Simulation summary

Task: estimate the MACE-MPA-0 (a learned potential that was trained on PBE), at its own relaxed structure and not DFT's result for VCl3 in R-3.
Answer: formation energy -1.24 eV per atom
In experiments on it, the formation enthalpy is -134 kcal/mol (298 K).

Task: estimate the BEEF-vdW result for Na2Ti2Sb2O in I4/mmm.
Answer: formation energy -1.07 eV per atom

Q: What does DFT-LDA give for Ca2N in R-3m?
A: The formation energy is -1.01 eV per atom.

Task: estimate the r2SCAN meta-GGA result for GdRh2Si2 in I4/mmm.
Answer: formation energy -1.17 eV per atom

Q: What does vdW-DF-cx give for BeBr2 in Ibam?
A: The formation energy is -1.02 eV per atom.
Experiment gives it a formation enthalpy of -353.7 kJ/mol (298 K).

Task: estimate the vdW-DF-cx result for Cs2Hg6S7 in P42nm.
Answer: formation energy -0.46 eV per atom

Task: estimate the r2SCAN0 result for KYbSiS4 in P21.
Answer: formation energy -1.65 eV per atom

Q: What does r2SCAN meta-GGA give for TiNiSb in F-43m?
A: The formation energy is -0.56 eV per atom.

Task: estimate the HSE06 hybrid DFT result for PbHfO3 in Pbam.
Answer: formation energy -2.57 eV per atom

Q: What does HSE06+D3 give for Ag6Mo10O33 in P-1?
A: The formation energy is -1.49 eV per atom.

Task: estimate the r2SCAN+U result for W18O49 in P2/m.
Answer: formation energy -2.17 eV per atom
Experiment gives it a formation enthalpy of -13800 kJ/mol (monoclinic).

Q: What does r2SCAN meta-GGA give for rocksalt LiI?
A: The formation energy is -1.37 eV per atom.
When it is measured, the formation enthalpy is -271.1 kJ/mol (NaCl type, 298 K).

Q: What does vdW-DF2 give for cubic SiP2O7 in Pa-3?
A: The formation energy is -2.24 eV per atom.

Task: estimate the HSEsol result for fluorite-type BaF2.
Answer: formation energy -4.07 eV per atom
In the lab, it shows a formation enthalpy of -1215 kJ/mol (single crystal, 298 K).

Q: What does PET-OMat (a learned potential that was trained on PBE), at its own relaxed structure and not DFT's give for antifluorite Rb2S?
A: The formation energy is -1.00 eV per atom.
In the lab, Rb2S (Fm-3m) shows a formation enthalpy of -348.3 kJ/mol (298 K).

Task: estimate the optB86b-vdW result for zircon-type YAsO4 in I41/amd.
Answer: formation energy -2.55 eV per atom

Q: What does r2SCAN+D4 give for Li2Pd3B in P4332?
A: The formation energy is -0.45 eV per atom.

Task: estimate the RPA result for L12 ScAl3 in Pm-3m (structure from r2SCAN relaxation).
Answer: formation energy -0.47 eV per atom
When it is measured, the formation enthalpy is -174 kJ/mol (L12 ordered cubic, 300 K).

Q: What does optB86b-vdW give for beta-LiAl?
A: The formation energy is -0.20 eV per atom.
When it is measured, the formation enthalpy is -13 kcal/mol (298 K).

Task: estimate the r2SCANh result for BaB6 in Pm-3m.
Answer: formation energy -0.51 eV per atom
When it is measured, the formation enthalpy is -79.6 kcal/mol, or -0.493 eV/atom (298 K).

Task: estimate the revPBE result for NaInSe2 in R-3m.
Answer: formation energy -0.76 eV per atom

Q: What does r2SCAN+D4 give for Na2CdSnS4 in C2?
A: The formation energy is -0.95 eV per atom.

Q: What does HSE06, corrected for spin-orbit coupling give for PbCl2-type ThS2 in Pnma?
A: The formation energy is -2.23 eV per atom.
As measured, it has a formation enthalpy of -626.3 kJ/mol, or -2.164 eV/atom (298 K).

Q: What does r2SCAN+D4 give for PtHg2 in P4/mmm?
A: The formation energy is -0.10 eV per atom.
Experimentally, it has a formation enthalpy of -5.5 kcal/mol.